Formula	Symmetry	Case	Functional	Result	observed
trigonal MgGeN2 (magnesium germanium nitride)	No. 156	(0001) biaxial strain, ε = +1.6%	PBEsol	lattice parameter a 3.260 Å; lattice parameter c 5.327 Å; D_calc 4.231 g/cm3; avg. NN distance r_NN 1.887 Å; min. Mg–1NN distance 2.004 Å; distance from magnesium to the furthest atom in its first coordination sphere 2.149 Å	unstrained MgGeN2 (Pna21): density = 4.41 g/cm³ (X-ray density, X-ray powder diffraction)
Mg2ZnO3	P-3m1	-	r2SCAN	lattice parameter a 2.989 Å; lattice parameter c 7.302 Å; D_calc 4.762 g/cm3; avg. NN distance r_NN 2.101 Å	-
tetragonal ordered Ge0.5Si0.5C	No. 115	-	PBEsol	lattice parameter a 3.155 Å; lattice parameter c 4.452 Å; D_calc 4.673 g/cm3; avg. NN distance r_NN 1.914 Å; min. C–1NN distance 1.897 Å; distance from carbon to the furthest atom in its first coordination sphere 1.966 Å	-
trigonal ordered Ga0.5Al0.5N	No. 156	-	PBEsol	lattice parameter a 3.146 Å; lattice parameter c 5.096 Å; D_calc 4.741 g/cm3; avg. NN distance r_NN 1.909 Å; min. Ga–1NN distance 1.933 Å; distance from gallium to the furthest atom in its first coordination sphere 1.960 Å	-
Al2PSb	P-4m2	+1.2% uniaxial strain along [110]	PBEsol	lattice parameter a 4.123 Å; lattice parameter c 5.801 Å; D_calc 3.481 g/cm3; avg. NN distance r_NN 2.476 Å; min. P–1NN distance 2.429 Å; distance from phosphorus to the furthest atom in its first coordination sphere 2.429 Å	-
NaCl-type silver(I) chloride	-	NaCl-type starting structure	PBEsol	lattice parameter a 5.449 Å; D_calc 5.885 g/cm3; avg. NN distance r_NN 2.724 Å; closest interatomic contact involving silver 2.724 Å	a = 5.55 Å (298 K), density = 5.6 g/cm³ (cerargyrite)
half-Heusler yttrium platinum antimonide	-	-	PBEsol	lattice parameter a 6.529 Å; D_calc 9.686 g/cm3; avg. NN distance r_NN 2.827 Å	a = 6.532 Å (powder)
trigonal Rb2PtC2	No. 164	(0001) biaxial strain, ε = +1.5%	PBEsol	lattice parameter a 5.431 Å; lattice parameter c 5.185 Å; D_calc 4.891 g/cm3; avg. NN distance r_NN 2.174 Å; min. Pt–1NN distance 1.953 Å; distance from platinum to the furthest atom in its first coordination sphere 1.953 Å	unstrained Rb2PtC2 (P-3m1): a = 5.369, c = 5.224 Å (diffraction)
wurtzite indium(III) nitride	No. 186	-	PBEsol	lattice parameter a 3.539 Å; lattice parameter c 5.716 Å; D_calc 6.901 g/cm3; avg. NN distance r_NN 2.157 Å; min. N–1NN distance 2.157 Å; distance from nitrogen to the furthest atom in its first coordination sphere 2.166 Å	a = 3.548, c = 5.703 Å, density = 6810 kg/m³ (wurtzite, 300 K)
tetragonal NaAlGe	No. 129	-	PBEsol	lattice parameter a 4.146 Å; lattice parameter c 7.353 Å; D_calc 3.221 g/cm3; avg. NN distance r_NN 2.777 Å	a = 4.163, c = 7.415 Å (anti-PbFCl type, single crystal, single-crystal XRD)
cubic boron monoarsenide	-	uniaxial [111] strain of +3%	PBEsol	lattice parameter a 4.808 Å; D_calc 5.127 g/cm3; avg. NN distance r_NN 2.072 Å; min. B–1NN distance 2.072 Å; distance from boron to the furthest atom in its first coordination sphere 2.113 Å; avg. transverse strain ε_T -0.275 %	unstrained BAs (F-43m): density = 5.22 g/cm³; unstrained BAs (zinc blende, F-43m): a = 4.774 Å (single crystal, 100 K, single-crystal XRD)
cubic V (vanadium metal)	No. 229	at 4 GPa	PBEsol	lattice parameter a 2.940 Å; D_calc 6.658 g/cm3; avg. NN distance r_NN 2.546 Å; min. V–1NN distance 2.546 Å; distance from vanadium to the furthest atom in its first coordination sphere 2.546 Å; ΔV/V_0 -1.954 %	V (Im-3m) at ambient pressure: a = 3.032 Å (polycrystal, from Archimedes density); V (bcc, Im-3m) at ambient pressure: density = 6.11 g/cm³